Calculated properties

With GGA-PBEsol, we obtain for Pd₃Na₂O₄ (Immm) (-1% [001] uniaxial strain) a theoretical band gap of 0.38 eV.
Calculations on Ni₂LuSi₂ (I4/mmm) with HSE yield a theoretical band gap of 0.00 eV.
With DD-RSH-CAM, we obtain for ordered Mg₀.₅Hg₀.₅Se (P3m1) a theoretical band gap of 1.32 eV.
With HSE, we obtain for PbPt₂Zr₂Si (R3m) a theoretical band gap of 1.24 eV.
With HSE, we obtain for CaAl2Ge2O8 (P-3) a theoretical band gap of 5.67 eV.
With HSE, we obtain for Ag2HgGeS3Te (Cm) (+3% biaxial strain in the (001) plane, other dimensions held) a theoretical band gap of 0.76 eV.
With sX-LDA, we obtain for Al₃InN₃Sb (Pm) a theoretical band gap of 0.00 eV.
Calculations on LaMn2AlGaC (P4mm) with HSE yield a theoretical band gap of 0.00 eV.
Calculations on MgP2O6 (P-31m) with HSE yield a theoretical band gap of 8.44 eV.
Calculations on MgLi₂H₄ (I4/mmm) with evGW@r²SCAN yield a theoretical band gap of 5.34 eV.
Calculations on Ag₂BeIBr₃ (Cm) with rSCAN yield a theoretical band gap of 2.88 eV.
With HSE, we obtain for Tl₂YLaS₄ (P2/m) a theoretical band gap of 2.25 eV.
With HSE, we obtain for ordered Sr₀.₅Ca₀.₅O (P4/mmm) a theoretical band gap of 4.92 eV.
With HSE, we obtain for CrTa₃ (Immm) (constrained to the V₃Cr lattice) a theoretical band gap of 0.00 eV.
In the lab, SiC (P63mc) shows a band gap of 3.02 eV (6H, low temperature). Calculations on 6H-silicon carbide (P6₃mc) with r²SCAN yield a theoretical band gap of 2.39 eV.
Calculations on PdZrHfMg (P4mm) with HSE yield a theoretical band gap of 0.00 eV.
Calculations on Zr2FeIn (P4/mmm) with r²SCAN (remark: doubtful: it relaxed to a cell whose proportions differ from the given one's by over 8%) yield a theoretical band gap of 0.00 eV.
Calculations on CuTlS (P4/nmm) (constrained to the TlCuSe lattice) with DFT-LDA yield a theoretical band gap of 0.19 eV.
As measured, Fe2Y2CSi2 (C2/m) at ambient pressure has a band gap of 0 eV (a metal, no gap). Calculations on Fe₂Y₂CSi₂ (C2/m) (under 1.5 GPa pressure) with r²SCAN yield a theoretical band gap of 0.00 eV.
Measurements on unstrained MgSiN2 (wurtzite-type superstructure, orthorhombic, Pna21) find a band gap of 5.6 eV (powder, X-ray absorption and emission spectroscopy). With PBEsol0, we obtain for chalcopyrite magnesium silicon nitride (I-42d) (+4.5% [110] uniaxial strain, lateral dimensions fixed) a theoretical band gap of 5.34 eV.
Calculations on Nb8AlGaGe2 (P422) with HSE12s yield a theoretical band gap of 0.00 eV.
Calculations on Sn₂GeSiO₈ (C2/m) with HSE12s yield a theoretical band gap of 3.87 eV.
Calculations on MgCaBaTe₃ (Cmcm) (+3% biaxial strain parallel to (100), zero out-of-plane strain) with GGA-PBEsol yield a theoretical band gap of 1.49 eV.
Calculations on CsY2TlSe4 (P-6m2) with B3PW91 yield a theoretical band gap of 2.80 eV.
With HSE, we obtain for B2 AuMg (Pm-3m) (+2.25% biaxial strain in the (001) plane, other dimensions held) a theoretical band gap of 0.00 eV.
With HSE, we obtain for Fe₄MgCaO₆ (C2/m) (remark: doubtful) a theoretical band gap of 2.46 eV.
Calculations on L12 Ni3Co (Pm-3m) with HSE yield a theoretical band gap of 0.00 eV.
With HSE, we obtain for HgZn₂MgTe₄ (Pm) a theoretical band gap of 1.44 eV.
With HSE, we obtain for Fe₂Mn₄GeSi (P-4m2) (under 8 GPa pressure) a theoretical band gap of 0.00 eV.
With HSE, we obtain for In₃Zr (Fmmm) a theoretical band gap of 0.00 eV.
Calculations on Au3SeF2 (Immm) with HISS yield a theoretical band gap of 0.00 eV.
With PBEsol+D3(BJ), we obtain for Cd2Hg3STe4 (Cm) (-2.4% uniaxial strain along [010]) a theoretical band gap of 0.00 eV.